Calculated properties

Crystal & Symmetry & Case & Method & Remark & Result & experiment \\
\hline
Zr$_2$TiSn$_2$Se$_{10}$ (zirconium titanium tin selenide) & C2/m & two-dimensional crystal, 1 layer & HSE06+D3 & - & E$_{vac}$ − E$_{VBM}$ 6.2 eV & - \\
intermetallic Nb$_2$V$_3$Fe & P6$_3$/mmc & (10-10) slab, 8.6 Å film & PBEsol & - & WF 4.3 eV & - \\
HgBa$_2$PSb & P2$_1$/m & - & HSE06 & - & calculated band gap 0.8 eV & - \\
red lead (Pb$_3$O$_4$) & - & thallium replacing lead (3-fold site), 1 in 12 & HSE06 & - & unit cell dimension a 8.941 Å; cell parameter along the c axis 6.631 Å; average distance from the impurity site to the 3 nearest atoms 2.231 Å; per-atom volume change ΔV/V$_0$ 0.222 % & - \\
LaTeO$_4$F & C2/m & neutral oxygen vacancy (site 1 of 3), 28-atom cell & HSE06 & - & calculated widest band gap in the vicinity of the Fermi level 4.244 eV; calculated occupied-unoccupied gap 4.244 eV & - \\
Sc$_2$NS & P6$_3$/mmc & (11-20) slab, 5.0 Å film & PBEsol & - & WF 2.8 eV & - \\
CsGdZnTe$_3$ (cesium gadolinium zinc telluride) & Cmcm & neutral xenon at an interstitial site, 36-atom cell & PBEsol & - & largest displacement of a host atom 1.552 Å & - \\
CaZn$_4$Ge$_3$ (calcium zinc germanide) & P4/mmm & arsenic replacing germanium (8-fold site), 1 in 12 & HSE06 & - & DOS near E$_F$ (about ±0.4 eV) 0.146 states/eV per atom & - \\
stannite Cu2ZnGeSe4 & I-42m & Al substituting for Zn, 1 in 4 & HSE06 & doubtful: it includes the strain energy of another functional's geometry & ΔE$_{sub}$ 0.4 eV & - \\
Y$_3$NiGa$_3$Si$_2$ (yttrium nickel gallium silicide) & P-62m & (10-10) slab, 5.9 Å film & MS-B86bl & doubtful: it includes the strain energy of another functional's geometry & γ$_{surf}$ 1.1 J m-2 & - \\
ordered Rb$_{0.5}$K$_{0.5}$CdAs & P-3m1 & (11-20) slab, 6.8 Å film & HISS & - & calculated smallest direct gap 1.165 eV & - \\
ordered Si$_{0.5}$Ge$_{0.5}$O$_2$ & Cmmm & - & PBEsol & - & formation energy per atom -2.3 eV/atom & - \\
WSSe & P-6m2 & - & r2SCAN+D3(BJ) & - & unit cell dimension a 3.231 Å; cell parameter along the c axis 12.74 Å; mass density 8.501 g/cm3; avg. NN distance r$_{NN}$ 2.469 Å; average distance between Se and its 3 nearest neighbours 2.518 Å & - \\
intermetallic Ti$_4$CuZn & P4/mmm & (110) slab, 6.2 Å film & HSE06 & - & WF 4.1 eV & - \\
wurtz-stannite Cu$_2$MgSiS$_4$ & - & silver replacing copper, 1 in 8 & HSE06 & - & calculated widest band gap in the vicinity of the Fermi level 3.031 eV; calculated occupied-unoccupied gap 3.031 eV & undoped Cu2MgSiS4 (Pmn21): band gap 3.2 eV (powder, UV/Vis/NIR diffuse reflectance) \\
LaMn4Al8 & C2/m & - & LDA & not the ground state & DOS near E$_F$ (about ±0.4 eV) 0.649 states/eV per atom; spin polarization near the Fermi level -37.21 %; largest single-site spin moment (m$_{max}$) 2.710 Bohr magnetons & - \\